First-principles data

rhombohedral ordered In0.5Ga0.5Se in R3m was studied in PBE0@PBE (remark: doubtful: the step to a band edge, which was taken from another method's bands, may not hold here), where its calculated electronic band gap equals 1.23 eV.

Within HSE03, orthorhombic ordered Si1.5Ge0.5C in C2221 is found to have a calculated electronic band gap of 0.79 eV.

Within PBE0@PBE, orthorhombic Zn3SO2 in Cmc21 is found to have a calculated electronic band gap of 3.39 eV.

A 2D sheet of In6Te5S was studied in GGA-PBEsol, where its calculated electronic band gap equals 1.35 eV.

CaAl2Si2-type BaCd2As2 in P-3m1 was studied in HSE06, where its calculated electronic band gap equals 0.89 eV. In experiments on it, the band gap is 0.73 eV (powder, photoluminescence).

A 2D sheet of ordered Sb2Te0.75S2.25 was studied in PBE0@PBE, where its calculated electronic band gap equals 2.14 eV.

rhombohedral ordered Mg0.5Zn0.5O in R3m was studied in GLLB-SC, where its calculated electronic band gap equals 3.86 eV. In experiments on Mg0.5Zn0.5O (alloy, P63mc), the band gap is 4.5 eV (film).

The (110) surface of CoCuAl in F-43m (3.9 Å film) was studied in LDA, where its calculated electronic band gap equals 0.00 eV.

A 2D sheet of rhombohedral GeBi2Te4 in R-3m (2 monolayers) was studied in HSE06, where its calculated electronic band gap equals 1.10 eV. In the lab, bulk GeBi2Te4 (R-3m) shows a band gap of 0.23 eV.

Within GGA-PBE, the (10-10) surface of WTiC2 in R-3m (3.5 Å film) is found to have a calculated electronic band gap of 0.00 eV.

A (111) film of Fe3Pt (about 9 Å thick, with Mn for the outermost Fe) was studied in GGA-PBE, where its calculated electronic band gap equals 0.00 eV.

A 2D sheet of TaSn2Se6 was studied in GGA-PBE, where its calculated electronic band gap equals 0.00 eV.